Task: estimate the BEEF-vdW result for MgHfRuCu [F-43m].
Answer: lowest optical phonon at the zone centre (negative if imaginary) 141.0 cm⁻¹

Task: estimate the BEEF-vdW result for ordered Mg0.2Cd0.4Hg0.4Se [R3m, #160].
Answer: volume 30.4 Å³/atom

Q: What does r2SCAN give for GdZn2Al2 [I4/mmm, #139]?
A: The formation energy is -0.46 eV/atom.

Task: estimate the TM result for PtSi4C4Sn [P3m1, #156].
Answer: density of states within about 0.2 eV of the Fermi level 0.167 states/eV per atom

Task: estimate the PET-OMat-S (machine-learned potential) result for BaGa4Ge3 [P4/mmm, #123] (remark: without LO-TO splitting).
Answer: highest zone-center phonon frequency 200 cm-1

Task: estimate the HSE06 result for HgPb2I4 [C2/m, #12].
Answer: mean electron effective mass 0.36 m_e

Q: What does PBEsol+D3(BJ) give for rock-salt gallium(III) nitride [Fm-3m, #225]?
A: The volume is 9.2 Å³/atom.
As measured, GaN (P63mc) has a volume of 11.52 Å³/atom (diffraction).

Q: What does PBEsol give for Hg2MgSe2Te [I-4m2, #119]?
A: The highest zone-centre vibration of the computed cell is 272.1 cm⁻¹.

Task: estimate the PBEsol result for PbRhF6 [R-3, #148].
Answer: lowest optical phonon at the zone centre (negative if imaginary) 91.65 cm⁻¹

Task: estimate the HSE06 result for Al6PAs5 [C222, #21].
Answer: computed band gap 2.06 eV

Q: What does HSE06 give for K2CaCdSb2 [P-4m2, #115] (under uniaxial strain of +2.4% in the [100] direction, other dimensions fixed)?
A: The mean distance to the nearest neighbour is 3.266 Å, the shortest distance from K to its first shell of neighbours is 3.661 Å and the longest distance from K to its first shell of neighbours is 3.937 Å.

Q: What does LDA give for MgCd2Sn [P4/mmm, #123] (remark: doubtful)?
A: The mean Fermi velocity is 11.31 10⁵ m/s.

Task: estimate the PBEsol+D3(BJ) result for Al4SeS3 [Cm].
Answer: volume 21.3 Å³/atom

Q: What does PBEsol give for Sc3NiCu2 [P4/mmm, #123]?
A: The bulk modulus is 105 GPa.

Task: estimate the HISS result for ordered Al3.5Ga0.5CO4 [Cm, #8].
Answer: computed band gap 5.68 eV

Q: What does r²SCAN+D3(BJ)+SOC give for La6ZnGaIn4 [I4/mmm, #139]?
A: The volume is 28.9 Å³/atom.